Computed values

Task: estimate the MACE-MPA-0 (machine-learned potential) result for rhombohedral Mg7Se6Te (space group R3m).
Answer: C44 14.95 GPa, Voigt-Reuss-Hill Poisson ratio ν_VRH 0.335, longitudinal wave speed cL in a polycrystal 4.675 km s⁻¹, transverse acoustic velocity vT in polycrystalline form 2.327 km s⁻¹ and ΘD (elastic) 255.9 K

Task: estimate the PET-MAD-S 1.6+D3(BJ) (machine-learned potential) result for tetragonal LiHg2AlSe4 (space group I-4) (remark: without LO-TO splitting).
Answer: maximum zone-center phonon frequency (no LO-TO splitting) 373 cm^-1

Task: estimate the r2SCAN result for Mo3Ag (space group Cmmm).
Answer: E_form 0.3 eV per atom

Task: estimate the r2SCAN+rVV10+SOC result for cubic Zr2MoRu (space group Fm-3m).
Answer: density of states within about 0.2 eV of the Fermi energy 1.034 states/eV per atom and Fermi velocity averaged over the Fermi surface 4.592 10⁵ m/s

Task: estimate the PBEsol result for NaLi2GaI4 (space group I4/mmm) (remark: doubtful: the cell and its end members may not have kept one structure).
Answer: energy of mixing ΔE_mix (reference states: Na3GaI4 and Li3GaI4, both in space group I4/mmm) 16.63 meV/atom

Task: estimate the HSE06 result for zircon-type HfSiO4 (under 10 GPa pressure).
Answer: calculated lowest direct band-gap energy E_dir 7.390 eV

Task: estimate the r2SCAN result for monoclinic ordered In0.25Al0.75As0.5Sb0.25P0.25 (space group Pm) (lattice fixed to that of InGa3As2SbP).
Answer: lowest optical phonon frequency at Γ (imaginary shown as negative) 48.98 cm^-1

Task: estimate the vdW-DF2 result for cubic TiPdGe (space group F-43m).
Answer: hole effective mass (harmonic mean over directions) 0.865 m0

Task: estimate the HSE06 result for orthorhombic Sc2TiTe4 (space group Cmmm).
Answer: density of states within about 0.2 eV of the Fermi energy 0.253 states/eV per atom, spin polarisation near the Fermi level 46.62 % and highest spin moment of any atom 1.336 μB

Task: estimate the PBEsol result for rhombohedral KFeO3 (space group R3).
Answer: bulk modulus 78 GPa

Task: estimate the r2SCAN result for SrAuCuGe2 (space group I-4m2).
Answer: ab-plane electron-phonon resistivity at 300 K 23.03 μΩ cm, 300 K lattice-scattering resistivity along c 11.55 μΩ cm, total EPC strength λ 0.489 and mean free path of electrons at 300 K 8.268 nm

Q: What does M06-2X give for rhombohedral ordered ZnSe0.25Te0.75 (space group R3m)?
A: The calculated band gap is 4.3 eV.

Q: What does LDA give for tetragonal ZnIn2Se4 (space group P-42m) (biaxially strained by +2% in the (001) plane)?
A: The volume is 26 Å3/atom.
In experiments on unstrained ZnIn2Se4 (I-4), the volume is 26.60 Å³/atom (diffraction).

Task: estimate the HSE06 result for tetragonal PtNi2Al3 (space group P4/mmm).
Answer: density of states within about 0.2 eV of the Fermi energy 0.296 states/eV per atom

Task: estimate the PBEsol result for rhombohedral KMg2BO3Cl2 (space group R32).
Answer: C33 25.70 GPa, C44 6.65 GPa, ω_max(Γ) of the simulation cell 1262 cm^-1, Voigt-Reuss-Hill Poisson ratio ν_VRH 0.300, longitudinal wave speed cL in a polycrystal 5.076 km s⁻¹ and transverse acoustic velocity vT in polycrystalline form 2.714 km s⁻¹

Task: estimate the PBE0-1/3 result for Zn6S3Se2Te (space group R3m).
Answer: calculated band gap 2.5 eV

Task: estimate the PBEsol result for monoclinic ScVO4 (space group C2/m).
Answer: volume 12 Å3/atom
Experiment gives ScVO4 (I41/amd) a volume of 11.72 Å³/atom (diffraction).

Task: estimate the r2SCAN+D3(BJ) result for δ-Sb2Te.
Answer: lowest optical phonon frequency at Γ (imaginary shown as negative) 24.15 cm^-1

Task: estimate the HSE12 result for MoSi2-type Au2Al (space group I4/mmm) (+1% biaxial strain in the (001) plane, other dimensions held).
Answer: calculated band gap 0.0 eV
In the lab, unstrained Au2Al (phase not stated) shows a band gap of 0 eV (metallic, no gap).

Task: estimate the HSE06 result for tetragonal MgMnSn (space group P4/nmm).
Answer: E_form -0.2 eV per atom

Task: estimate the PET-MAD-S 1.6 (machine-learned potential) result for cubic GaAl6BN8 (space group F-43m) (under 3 GPa pressure).
Answer: volume 10 Å3/atom

Q: What does WC give for tetragonal TaNb2N3 (space group P4/mmm)?
A: The volume is 13 Å3/atom.

Task: estimate the PBEsol result for rhombohedral CaBi2SnO6 (space group R3) ([11-20] axis strained by +1%, remaining dimensions unchanged).
Answer: ε(0) 37

Task: estimate the optB86b-vdW result for L12 CoPd3.
Answer: density of states within about 0.4 eV of the Fermi energy 1.475 states/eV per atom, spin polarisation near the Fermi level -60.21 % and highest spin moment of any atom 2.038 μB
Experimentally, CoPd3 (phase not stated) has an ordered moment of 2 μB (for Co, neutron diffraction).

Task: estimate the r2SCAN result for anticotunnite Li2S (biaxially strained by -1% in the (100) plane).
Answer: unit cell dimension a 6.314 angstrom, b-axis lattice constant 3.764 angstrom, mass density 1.796 g cm⁻³, min. S–1NN distance 2.381 angstrom, largest S–ligand distance in the first coordination shell 2.833 angstrom and εzz (z normal to the (100) plane) 0.354 %
As measured, unstrained Li2S (fluorite, Fm-3m) has a density of 1.63 g/cm³ (X-ray).

Q: What does LDA give for cubic Rh2CuGa (space group Fm-3m)?
A: The calculated band gap is 0.0 eV.

Q: What does WC+SOC give for cubic TiNbAl2 (space group Fm-3m)?
A: The Fermi velocity averaged over the Fermi surface is 3.276 10⁵ m/s.

Q: What does r2SCAN give for tetragonal Mg3BN3 (space group P4/mmm)?
A: The unit cell dimension a is 3.085 angstrom, the lattice constant c is 7.841 angstrom, the mass density is 2.798 g cm⁻³ and the average nearest-neighbour interatomic distance is 1.751 angstrom.
When Mg3BN3 (tetragonal, high-pressure phase) is measured, the density is 2.75 g/cm³.

Task: estimate the r2SCAN result for Ca3NbO4 (space group P2/c).
Answer: volume 13 Å3/atom

Q: What does PBEsol give for tetragonal Hf2WCu (space group P4/mmm)?
A: The volume is 17 Å3/atom.

Q: What does PET-MAD-S 1.6+D3(BJ) (machine-learned potential) give for cubic MgSnF6 (space group Fm-3m) (remark: without LO-TO splitting)?
A: The maximum zone-center phonon frequency (no LO-TO splitting) is 669 cm^-1.

Task: estimate the rMS-RPBEl result for tetragonal WPd2Ag (space group P4/mmm).
Answer: volume 15 Å3/atom